Computed values

| crystal | space group | system | functional | remark | result | experiment |
|---|---|---|---|---|---|---|
| alpha-cristobalite SiO2 | P41212 | (100) surface, 7.6 Å film | PBE0@PBE | - | IP 9.6 eV | SiO2 (amorphous): ionisation energy = 9.4 eV |
| S2 Se1 Zn3(010) | Imm2 | film thickness 17.3 Å | PBEsol | - | IP 5.8 eV | - |
| C | - | F substitutional (FC) in a sheet, in-plane biaxial strain ε = +3.2%, substitution fraction 1/32 | PBEsol | - | total spin moment per cell 1 μB; maximum site-projected spin moment 0.071 μB | - |
| Nb1 O4 Y1 | P2$_{1}$ | - | PBEsol | doubtful: it includes the strain energy of another functional's geometry | formation energy from the elements -3.2 eV/atom | - |
| Co1 Ni1 Si4(11$\bar{2}$0) | R$\bar{3}$m | film thickness 3.8 Å | rev-vdW-DF2 | doubtful: it includes the strain energy of another functional's geometry | surface energy 1.7 J/m^2 | - |
| chalcopyrite CuInSe$_{2}$(110) | I$\bar{4}$2d | film thickness 6.1 Å | LDA | - | IP 5.5 eV | CuInSe2 (I-42d): ionisation energy = 5.65 eV (single crystal, (011) face, photoelectron spectroscopy) |
| C1 Ge1 Si2 | Pmn2$_{1}$ | - | LDA | - | DOS within ~0.2 eV of E$_{F}$ 0.175 states/eV per atom | - |
| 2H-TaS$_{2}$ | - | - | PBEsol | doubtful: it includes the strain energy of another functional's geometry | formation energy from the elements -1.1 eV/atom | formation enthalpy = -354 kJ/mol, or -1.223 eV/atom (powder, Kubaschewski's thermochemical tables) |
| cubic Li$_{3}$Sb(110) | - | film thickness 4.6 Å | PBEsol | - | theoretical band-gap energy 0.6 eV | bulk Li3Sb (β, Fm-3m): band gap = 1.25 eV |
| In(100) | I4/mmm | film thickness 6.7 Å | r2SCAN | - | work function φ 4.2 eV | In (I4/mmm): work function = 4.15 eV (polycrystal) |
| alpha-AgF2 | Pbca | sheet, 1 layer | PBE+D3(BJ) | - | work function φ 7.2 eV | - |
| BiI3-type FeCl$_{3}$ | - | - | rev-vdW-DF2 | not the ground state | total magnetic moment per atom 1.3 μB/atom | - |
| ordered MoSe$_{0.5}$Te$_{1.5}$ | P3m1 | neutral Te vacancy (VTe) (site 2 of 3), relative to the pure elements, supercell of 24 atoms | vdW-DF | doubtful: it includes the strain energy of another functional's geometry | formation energy 1.9 eV | - |
| rock-salt InP | Fm-3m | (001) surface, 13.6 Å film | r2SCAN | - | surface energy 0.5 J/m^2 | InP (F-43m): surface energy = 0.86 J/m² (single crystal, (110) face, indentation bend fracture) |
| ordered Sc$_{0.5}$In$_{0.5}$N | Pmmn | - | PBE | - | theoretical E$_{g}$^dir 2.038 eV | - |
| Br1 Cl2 Na3(110) | I4/mmm | film thickness 11.4 Å | r2SCAN+D3(BJ) | - | electron affinity 1.3 eV | - |
| Al1 Ga1 N6 Sr6 | P$\bar{6}$ | neutral N vacancy (VN) (next to 1 Ga), calculated in a cell of 28 atoms | r2SCAN+rVV10 | doubtful: the moment doesn't fit the electron count, so bands are partly filled on this k-mesh | total spin moment per cell 0.778 μB; maximum site-projected spin moment 0.028 μB | - |
| Al1 B3 P4 | P$\bar{4}$m2 | - | HSE06 | - | theoretical largest gap near E$_{F}$ 1.182 eV; theoretical energy separation between the highest filled and lowest empty states 1.182 eV | - |
| rock-salt CdO(001) | - | film thickness 9.4 Å | PBE | - | DOS within ~0.2 eV of E$_{F}$ 0.055 states/eV per atom | - |
| Al1 B1 N1 P1 | P3m1 | Sn replacing Al (SnAl), 1-in-9 replacement | PBE+D3(BJ) | doubtful: the moment doesn't fit the electron count, so bands are partly filled on this k-mesh | total spin moment per cell 0.555 μB; maximum site-projected spin moment 0.035 μB | - |
| Mo1 O12 Re2 W1 | P4mm | - | PBEsol | - | V/N 13 Å³ per atom | - |
| MgCdZn6O8 | Cm | - | PBE+D3(BJ) | - | formation energy from the elements -1.6 eV/atom | - |
| Pd1 Ru1 Si2(001) | P2$_{1}$ | film thickness 9.4 Å | PBEsol | - | average nearest-neighbour interatomic distance 2.410 Å; height difference between the highest and lowest nuclei in the film 8.225 Å; shortest interatomic distance d$_{min}$ 2.388 Å | - |
| Mo1 Si1 Ti1 | Ima2 | Ga replacing Si (GaSi), 1-in-8 replacement | r2SCAN+D3(BJ)-ATM | - | DOS within ~0.4 eV of E$_{F}$ 0.702 states/eV per atom | - |